With DFT (PBEsol), we obtain for Ba2ZrTiO6 (Fm-3m) a ΔEf of -3.31 eV per atom.

Calculations on Ga₂AlBN₄ (P6̄m2, no. 187) with RPBE (remark: doubtful: it includes the strain energy of another functional's geometry) yield a ΔEf of -0.08 eV per atom.

Calculations on CaMg₄La (F4̄3m, no. 216) with DFT (PBE) yield a ΔEf of -0.13 eV per atom.

With DFT (PBEsol), we obtain for LiBaTiNbO6 (F-43m) a ΔEf of -2.88 eV per atom.

Calculations on BeCd₂PbSe₄ (Pmm2, no. 25) with DFT (PBEsol) yield a ΔEf of -0.50 eV per atom.

With rSCAN, we obtain for Na₂PdH₂ (I4/mmm, no. 139) (remark: doubtful: it includes the strain energy of another functional's geometry) a ΔEf of -0.33 eV per atom.

Experiment gives Cu2FeSnSe4 (I-42m) a formation enthalpy of -254 kJ/mol (298.15 K, calorimetry of direct synthesis from the elements). Calculations on CFTSe (I4̄2m, no. 121) with r2SCAN+rVV10 (remark: doubtful: it includes the strain energy of another functional's geometry) yield a ΔEf of -0.34 eV per atom.

Calculations on CoPtAl₂ (P4/mmm, no. 123) with SevenNet-0 (machine-learned potential) yield a ΔEf of -0.81 eV per atom.

Calculations on Ta3Ru3P2 (Pm) with r2SCAN meta-GGA (remark: doubtful: it includes the strain energy of another functional's geometry) yield a ΔEf of -0.34 eV per atom.

With optB88-vdW, we obtain for SnWS2Se2 (P3m1) a ΔEf of -0.34 eV per atom.

With SevenNet-l3i5 (machine-learned potential), we obtain for In4Ga3As7 (R3m) (R3m order with 14% unlike pairs) a ΔEf of -0.26 eV per atom.

With DFT (PBE), we obtain for NiCr₃C₄ (Pmmm, no. 47) a ΔEf of 0.30 eV per atom.

Calculations on MgSn₂O₅ (Cmcm, no. 63) with DFT (PBEsol) yield a ΔEf of -2.00 eV per atom.

With DFT (PBEsol), we obtain for ordered Sn₀.₅Si₁.₅GeC (Pm, no. 6) a ΔEf of 0.26 eV per atom.

Calculations on CsAgO (I4/mmm) (started as I4/m) with DFT (PBE) yield a ΔEf of -0.78 eV per atom.

Calculations on TaW3 (Fm-3m) with DFT (PBE) (remark: doubtful: it includes the strain energy of another functional's geometry) yield a ΔEf of -0.04 eV per atom.